Calculated properties

SrCaSn2O6 (Pmma), Pmma order with 67% unlike pairs by DFT (PBEsol) (remark: doubtful: it includes the strain energy of another functional's geometry) -> relative energy E$_{rel}$ (reference: Imm2 ordering) 4.595 meV per atom
trigonal CdHgTe$_{2}$ (P3m1, No. 156), -3% uniaxial strain along [11-20] by r2SCAN meta-GGA (remark: doubtful: the gap is so narrow that the bands may be crossed or inverted) -> computed band gap 0.10 eV
orthorhombic Pt$_{2}$GeNi (Pmn2$_{1}$, No. 31) by PET-OMat-S (machine-learned potential) -> G$_{Hill}$ 32.61 GPa, polycrystalline Young's modulus (Hill) 92.03 GPa
cubic TiCoAl$_{2}$ (Fm$\bar{3}$m, No. 225) by DFT (PBE) -> density ρ 4.790 g cm⁻³, avg. NN distance r$_{NN}$ 2.625 angstrom, lattice parameter along the a axis 6.063 angstrom, mean distance between the titanium site and the 8 closest atoms 2.625 angstrom
orthorhombic In$_{2}$AuSb$_{3}$ (Imm2, No. 44) by r2SCAN meta-GGA -> electronic DOS in a window of about ±0.2 eV centered on the Fermi energy 0.421 states/eV per atom
orthorhombic In$_{3}$GaP$_{4}$ (Pmmm, No. 47) by DFT (PBEsol) -> longest P–neighbour distance in the first coordination sphere 2.684 angstrom
hexagonal GaN, -2% biaxial strain in the (0001) plane by r2SCAN meta-GGA -> wavenumber of the lowest-lying optical phonon at the Brillouin zone centre (negative if imaginary) 139.7 cm⁻¹, average electronic part of the relative permittivity 5.329, directionally averaged long-wavelength refractive index 2.308 [lab value: unstrained GaN (P63mc): electronic permittivity 5.3; unstrained GaN (wurtzite, P63mc): refractive index 2.4 (at 555 nm, 300 K)]
orthorhombic Cs$_{2}$MnSnTe$_{4}$ (Fddd, No. 70), +3.6% uniaxial strain along [010] by DFT (PBE) -> hole effective mass (harmonic mean over directions) 0.354 m_e, maximum atom-resolved spin moment 4.188 μ_B, strain energy 1.478 meV per atom, uniaxial tensile stress (negative in compression) 0.310 GPa
monoclinic ZrTa$_{7}$C$_{8}$ (P2/m, No. 10) by r2SCAN meta-GGA -> volume 11.3 Å3/atom
orthorhombic LiScZr$_{2}$ (Pmm2, No. 25), at 6 GPa by DFT (PBEsol) -> volume 19.6 Å3/atom
hexagonal MnPtGa (P6$_{3}$/mmc, No. 194) by DFT (PBEsol) -> electronic DOS in a window of about ±0.2 eV centered on the Fermi energy 0.632 states/eV per atom, spin polarisation near the Fermi level -31.88 %, maximum atom-resolved spin moment 3.456 μ_B
Heusler Co2MnGa (Fm-3m) by DFT (PBE) -> magnetization M 1.03 μB/atom [lab value: saturation moment per atom 1.012 μB (L21 full Heusler (Cu2MnAl type), magnetometry)]
tetragonal YSc$_{2}$N$_{3}$ (I4/mmm, No. 139) by AM05 -> electronic DOS in a window of about ±0.2 eV centered on the Fermi energy 0.027 states/eV per atom
rhombohedral SbFe$_{3}$O$_{6}$ (R3, No. 146) by DFT (PBEsol) -> volume 10.7 Å3/atom
Cu2ZnSnS4 (I-4), +1.6% biaxial strain in the (001) plane by DFT (PBEsol) -> volume 19.7 Å3/atom [lab value: unstrained Cu2ZnSnS4 (I-4): volume 20.02 Å³/atom (293 K, diffraction)]
RuPtNi2Ge4 (Pm), -0.75% biaxial strain in the (010) plane by DFT-LDA -> longest Pt–neighbour distance in the first coordination sphere 2.889 angstrom, (010) out-of-plane strain 1.354 %